DFT results

With hybrid DFT (HSE06), we obtain for Ba1 Bi1 Ca1 F1 [P4/nmm] a theoretical band gap E_g of 1.53 eV.

Calculations on Ag1 F6 Te1 [Fm-3m] (+0.8% biaxial strain in the (111) plane) with r2SCAN+rVV10 yield a theoretical band gap E_g of 0.00 eV.

With hybrid DFT (HSE06), we obtain for RbTlCuAuI4 [C2] a theoretical band gap E_g of 3.71 eV.

Calculations on Ag2 Au1 Pd2 Sn1 [P1] with r2SCAN+SOC yield a theoretical band gap E_g of 0.00 eV.

With hybrid DFT (HSE06), we obtain for As1 Bi2 Cs4 P1 Sr4 [I4mm] a theoretical band gap E_g of 1.49 eV.

Calculations on Pb4 S1 Se2 Te1 [P2/m] with HISS yield a theoretical band gap E_g of 0.67 eV.

With r2SCAN+rVV10, we obtain for Ca1 O6 Sc2 Ti1 [R-3] a theoretical band gap E_g of 4.02 eV.

With GW (G0W0@r2SCAN), we obtain for AlSiP [P3m1] a theoretical band gap E_g of 1.80 eV.

With HISS, we obtain for Mg3ZnGe4As8 [P1] a theoretical band gap E_g of 1.67 eV.

With DFT-PBEsol, we obtain for Ir1 Na1 Se2 [P-3m1] a theoretical band gap E_g of 0.69 eV.

With hybrid DFT (HSE06), we obtain for ordered Hf0.5Ti0.5S2 [Pmn21] a theoretical band gap E_g of 1.20 eV.

Calculations on In2 Si1 [I4/mcm] (on the lattice of In2Al) with hybrid DFT (HSE06) yield a theoretical band gap E_g of 0.00 eV.

With hybrid DFT (HSE06), we obtain for Al1 O6 Ru1 Sr2 [Fm-3m] (+1% biaxial strain in the (001) plane) (remark: not the ground state) a theoretical band gap E_g of 1.80 eV.

Calculations on La1 Mn1 Si2 [Cmcm] with HSE12s yield a theoretical band gap E_g of 0.00 eV.

With mBEEF, we obtain for Mg2AsPS6 [R3] a theoretical band gap E_g of 2.51 eV.

With hybrid DFT (HSE06), we obtain for RhCd2 [P4/mmm] a theoretical band gap E_g of 0.00 eV.

Calculations on K2NiF4-type Rb2MgF4 with r2SCAN+D3(BJ) yield a theoretical band gap E_g of 7.41 eV.

Calculations on ordered Mg0.4Zn0.6S [Imm2] with DFT (r2SCAN) yield a theoretical band gap E_g of 3.10 eV.

With hybrid DFT (HSE06), we obtain for La1 O4 V1 [P4/nbm] (at 3 GPa) a theoretical band gap E_g of 4.07 eV. In experiments on La1 O4 V1 (P21/c), the optical gap is 3.4 eV (roughly, from a Tauc plot that assumes an indirect gap, at room temperature, by diffuse reflectance, on a polycrystal).

Calculations on Ge1 Hf2 Pt2 Sn1 [R3m] with DFT-PBEsol yield a theoretical band gap E_g of 0.99 eV.

With hybrid DFT (HSE06), we obtain for Ag1 In2 Na1 S4 [I-4] a theoretical band gap E_g of 2.24 eV.

Calculations on Al1 As3 In4 N2 [R3m] with r2SCAN+SOC yield a theoretical band gap E_g of 0.00 eV.

With TPSSh, we obtain for AgPF6 [Fm-3m] a theoretical band gap E_g of 4.46 eV.

With MS0, we obtain for ordered ZnS0.25Te0.75 [Pmm2] a theoretical band gap E_g of 1.26 eV.

With hybrid DFT (HSE06), we obtain for Ba2 Ir1 Ni1 O6 [Fm-3m] (+3% biaxial strain in the (001) plane) a theoretical band gap E_g of 1.59 eV.

Calculations on Au1 Ta4 [Fmmm] (-1% biaxial strain in the (010) plane) with hybrid DFT (HSE06) yield a theoretical band gap E_g of 0.00 eV.

Calculations on Cl1 I3 Sb4 Se4 [Cm] with GW (G0W0@r2SCAN) yield a theoretical band gap E_g of 1.15 eV.

With hybrid DFT (HSE06), we obtain for Ba2Ag2SeTeH2 [P4mm] (on the lattice of Ba2Ag2SeTeF2) a theoretical band gap E_g of 2.26 eV.

With DD-RSH-CAM, we obtain for Hg1 Mg1 S4 Zn2 [R3m] (+2.4% biaxial strain in the (0001) plane) a theoretical band gap E_g of 2.44 eV.

Calculations on MgCd2Hg2Te5 [R3m] (+2% biaxial strain in the (0001) plane) with hybrid DFT (HSE06) yield a theoretical band gap E_g of 0.68 eV.

Calculations on As1 Ba1 Bi1 O6 Sr1 [R3] with hybrid DFT (HSE06) yield a theoretical band gap E_g of 2.83 eV.

With DFT-PBEsol, we obtain for Bi1 Na1 O6 Ti2 [P4mm] a theoretical band gap E_g of 2.41 eV. Experiment gives Na0.5Bi0.5TiO3 (alloy, R3c) an optical gap of 3.03 eV (ceramic, direct-gap Tauc extrapolation, UV-visible Tauc plot).